{"formula": "USnS", "sg": "P4/nmm", "xc": "rVV10", "electronic DOS in a window of about ±0.2 eV centered on the Fermi energy [states/eV per atom]": 1.787, "spin polarisation in the vicinity of the Fermi level [%]": 86.51, "largest local magnetic moment (spin contribution) [μB]": 2.321}
{"formula": "SrMoS₃", "sg": "Pm3̄m", "case": "at 4.5 GPa", "xc": "MACE-MPA-0 (machine-learned potential)", "average volume per atom [Å^3/atom]": 21}
{"formula": "Pb₂SeTe", "sg": "Pmn2₁", "experiment": "PbSe0.5Te0.5 (alloy, Fm-3m): band gap 0.3 eV (300 K, optical gap)", "xc": "rev-vdW-DF2", "calculated lowest direct band-gap energy E_dir [eV]": 0.494}
{"formula": "C₁₆H₆S₆", "sg": "C2/c", "case": "at 0.5 GPa", "experiment": "C16H6S6 (C2/c): a = 33.689, b = 3.883, c = 11.105 Å (160 K, X-ray diffraction, on the paper's own axes)", "xc": "r2SCAN+D3(BJ)", "length of lattice vector a [Å]": 33.30, "b [Å]": 3.804, "c [Å]": 10.94, "mass per unit volume [g/cm^3]": 1.908, "average nearest-neighbor distance [Å]": 1.331, "shortest center-to-vertex distance in the H coordination polyhedron [Å]": 1.078}
{"formula": "TiAuGa", "sg": "P-6m2", "xc": "OFR2", "electronic DOS in a window of about ±0.4 eV centered on the Fermi energy [states/eV per atom]": 0.676}
{"formula": "FeCu₃F₇", "sg": "Cmmm", "xc": "TPSS", "remark": "doubtful: the cells may be in different spin or electronic states, so their differences needn't come from the stated change", "total magnetic moment per atom [μ_B/atom]": 0.5}
{"formula": "VS₂", "sg": "P3̄m1", "case": "on the lattice of SeS2", "xc": "rev-vdW-DF2", "total magnetic moment per atom [μ_B/atom]": 0.3}
{"formula": "HfSc₂Pt₂Ag₃", "sg": "Amm2", "case": "at 5 GPa", "xc": "r2SCAN+SOC", "electronic DOS in a window of about ±0.2 eV centered on the Fermi energy [states/eV per atom]": 0.514}
{"formula": "Cu₇Au", "sg": "P6̄m2", "xc": "GFN1-xTB (tight binding)", "remark": "without LO-TO splitting", "highest Γ-point phonon frequency [cm^-1]": 152}
{"formula": "UCoGa₅", "sg": "P4/mmm", "xc": "TM", "electronic DOS in a window of about ±0.2 eV centered on the Fermi energy [states/eV per atom]": 0.526}
{"formula": "Cu₃Ag₃In₂", "sg": "R3̄m", "case": "+3% biaxial strain in the (10-10) plane, other dimensions held", "xc": "PBEsol", "remark": "doubtful", "E_strain [meV per atom]": 19.37}
{"formula": "NaAgMnTe₂", "sg": "Cm", "xc": "r²SCAN", "shortest center-to-vertex distance in the Mn coordination polyhedron [Å]": 2.736, "first-shell Mn bond distance (max.) [Å]": 3.162}
{"formula": "MgCu₂ZnO₄", "sg": "Pmm2", "case": "Pmm2 order with 67% unlike pairs", "xc": "PBEsol", "average volume per atom [Å^3/atom]": 11}
{"formula": "FrNa2LiCu2P2", "sg": "C2/m", "xc": "HSE06", "calculated band gap [eV]": 1.4}
{"formula": "CaCoIn", "sg": "Pnma", "case": "on the lattice of CaRhIn", "xc": "r²SCAN", "average nearest-neighbor distance [Å]": 2.813, "average Co-site bond length (9 nearest neighbors) [Å]": 2.946}
{"formula": "VHf₃S₄Te₄", "sg": "P3m1", "case": "+2.4% shear strain between [11-20] and [0001]", "xc": "r2SCAN+rVV10", "calculated band gap [eV]": 0.0}
{"formula": "Ni₂Co₇", "sg": "Immm", "xc": "EAM (force field)", "K_0 [GPa]": 178}
{"formula": "SnGeSeTe", "sg": "R3m", "case": "-1% biaxial strain in the (10-10) plane", "xc": "PBEsol", "E_strain [meV per atom]": 1.380, "mean in-plane stress σ_∥ (positive = tensile) [GPa]": -0.804}
{"formula": "AlNbO₄", "sg": "Cmcm", "case": "on the lattice of AlVO4", "xc": "r²SCAN", "Hill-averaged shear modulus G_H [GPa]": 42.13, "isotropic Young's modulus in the Voigt–Reuss–Hill (VRH) scheme [GPa]": 113.9, "Poisson's ratio ν_H in the Hill approximation": 0.352, "v_L (polycrystal) [km s⁻¹]": 6.253, "transverse wave speed c_T in a polycrystalline solid [km s⁻¹]": 2.986, "elastic-constant Debye temperature T_D [K]": 452.7}
{"formula": "TaTiCo3Cu", "sg": "R3m", "case": "+0.8% uniaxial strain along [0001]", "xc": "MS-B86bl", "electronic DOS in a window of about ±0.2 eV centered on the Fermi energy [states/eV per atom]": 1.118}
{"formula": "Ag₂ZnGeS₄", "sg": "I4̄2m", "xc": "PBEsol", "remark": "without LO-TO splitting", "highest Γ-point phonon frequency [cm^-1]": 371}
{"formula": "Zr₂S", "sg": "P6₃/mmc", "xc": "r2SCAN+SOC", "electronic DOS in a window of about ±0.2 eV centered on the Fermi energy [states/eV per atom]": 0.390}
{"formula": "C₃H₅N₉", "sg": "P1̄", "case": "+2% biaxial strain in the (001) plane, other dimensions held", "xc": "HSE06+D3", "calculated band gap [eV]": 4.7}
{"formula": "Ti2Si", "sg": "I4/mcm", "xc": "HSE06", "C33 [GPa]": 336.4, "C44 [GPa]": 121.3, "Poisson's ratio ν_H in the Hill approximation": 0.216, "v_L (polycrystal) [km s⁻¹]": 8.235, "transverse wave speed c_T in a polycrystalline solid [km s⁻¹]": 4.956, "elastic-constant Debye temperature T_D [K]": 657.9}